## ordered Ge0.25Si0.75 [Pmma], +1% uniaxial strain along [100]
SevenNet-l3i5 (machine-learned potential) results
strain energy per atom: 0.789 meV/atom
uniaxial tensile stress (negative in compression): 1.189 GPa

## ordered Ta1.5Nb1.5Ir [R32]
GGA-PBEsol results
remark: without LO-TO splitting
maximum zone-center phonon frequency (no LO-TO splitting): 294 1/cm

## NaIrS2 (sodium iridium sulfide) [R-3m]
SCAN results
computed energy band gap: 1.41 eV

## ZnSnF6 (zinc tin fluoride) [R-3]
GGA-PBEsol results
volume: 13.7 Å^3/atom
expt.: volume = 13.55 Å³/atom (diffraction)

## ordered PtS0.6SeTe0.4 [P3m1], -3% biaxial strain in the (0001) plane, other dimensions held
r2SCAN+rVV10 results
D(E) averaged from about 0.4 eV below to about 0.4 eV above EF: 0.244 states/eV per atom

## TaSnPtS6 (tantalum tin platinum sulfide) [Cm]
r2SCAN+rVV10 results
lattice constant a: 18.79 Å
length of lattice vector b: 3.536 Å
unit cell dimension c: 5.698 Å
density: 6.030 g/cm³
average distance from each atom to its closest neighbor: 2.433 Å
conventional unit-cell parameter β: 90.96 °

## ordered K0.5Na0.5LiSe [P4mm]
PET-MAD-S 1.6 (machine-learned potential) results
formation energy: -1.37 eV atom⁻¹

## rutile HfO2, -2% biaxial strain in the (001) plane
r²SCAN results
perpendicular strain ε⊥ along the (001) normal: 1.353 %

## LiScNiSi (lithium scandium nickel silicide) [F-43m], +2.4% biaxial strain in the (001) plane
BLYP results
remark: doubtful: the differences between the cells may be largely numerical noise or rounding; without LO-TO splitting
maximum zone-center phonon frequency (no LO-TO splitting): 430 1/cm

## H [Pa-3]
rSCAN results
computed direct gap Eg,dir: 10.33 eV
expt.: H2 (P63/mmc): band gap = 14.5 eV (vacuum-ultraviolet absorption)

## LiNiH3 (lithium nickel hydride) [Pm-3m]
r²SCAN results
volume: 6.7 Å^3/atom

## WSe2 (tungsten selenide) [R-3m]
optB88-vdW results
computed energy band gap: 0.00 eV
expt.: WSe2 (P63/mmc): band gap = 1.2 eV (indirect)

## Al3 B2 N5 [R3m]
r²SCAN results
lowest zone-center optical phonon frequency (negative if imaginary): 139.0 1/cm

## MgZn2SeTe2 [Imm2], +2.25% shear strain between [100] and [010]
MN15 results
computed energy band gap: 3.49 eV

## Ba2PtSe (barium platinum selenide) [R-3m]
r²SCAN results
hole effective mass mh* harmonically averaged over directions: 0.369 mₑ

## AlRu2B2 [P4/mbm]
GGA-PBEsol results
remark: doubtful
ρ(300 K): 131.8 uOhm cm

## L12 Pt3Sn [Pm-3m]
r²SCAN results
volume: 16.3 Å^3/atom
expt.: volume = 16.00 Å³/atom (diffraction)

## Sc-Rh-Ga compound ScRhGa [P-6m2]
r²SCAN results
D(E) averaged from about 0.2 eV below to about 0.2 eV above EF: 0.578 states/eV per atom
mean Fermi velocity ⟨vF⟩: 4.867 10⁵ m/s
directionally averaged bare plasma frequency: 4.898 eV
Drude ħω_p (ab-plane component): 5.615 eV
c-axis Drude plasma frequency: 2.983 eV
ρ × λ (directional average): 11.58 10⁻¹⁶ Ω m²

## La-Ir-Zn compound LaIrZn [P-6m2], +0.8% uniaxial strain along [1-100]
r²SCAN results
lowest zone-center optical phonon frequency (negative if imaginary): 60.97 1/cm

## Ru-Pt-Rh-Al compound RuPt2RhAl2 [P-4m2]
HSE06 results
remark: without LO-TO splitting
maximum zone-center phonon frequency (no LO-TO splitting): 410 1/cm

## ordered Ba0.25Sr0.75PtNi [Pmm2]
GGA-PBEsol results
computed energy band gap: 0.00 eV

## NaScAg2Cl6 (sodium scandium silver chloride) [R3]
HSE06 results
formation energy: -1.57 eV atom⁻¹

## Nd2AuZnSi2 (neodymium gold zinc silicide) [P-6m2]
GGA-PBEsol results
computed energy band gap: 0.00 eV

## Hf-Zr-Rh-Ga compound HfZr2Rh6Ga3 [Immm], at 7.5 GPa
r²SCAN results
lowest zone-center optical phonon frequency (negative if imaginary): 104.1 1/cm

## Ba2OsBiO6 [R-3], +0.75% uniaxial strain along [1-100]
r²SCAN results
remark: not the ground state; without LO-TO splitting
maximum zone-center phonon frequency (no LO-TO splitting): 731 1/cm

## ordered Mg0.5Zn0.5Se0.25Te0.75 [P-4m2]
HSE06 results
volume: 29.7 Å^3/atom

## Zr-Ti-Rh compound Zr2TiRh [P4/mmm]
PET-OMat-S (machine-learned potential) results
formation energy: -0.40 eV atom⁻¹

## Fe-Co compound Fe7Co [R-3m]
GGA-PBEsol results
total magnetic moment per atom: 2.20 μB per atom

## Ba-Sr-Cu-Ga compound Ba2SrCu6Ga3 [C2/m]
r²SCAN results
remark: doubtful
D(E) averaged from about 0.4 eV below to about 0.4 eV above EF: 0.538 states/eV per atom

## rhombohedral LaGaO3, +3.6% biaxial strain in the (0001) plane
AM05 results
static dielectric constant ε0: 42.6
expt.: unstrained LaGaO3 (orthorhombic, Pnma): static permittivity = 25 (at 1 MHz)

## Fe2 Ir1 Pb4 Ru1 Sr2 [C222]
HSEsol results
total magnetic moment per atom: 0.68 μB per atom

## W3Al2 [P4/mbm], on the lattice of Ta3Al2
HSE06 results
D(E) averaged from about 0.2 eV below to about 0.2 eV above EF: 0.568 states/eV per atom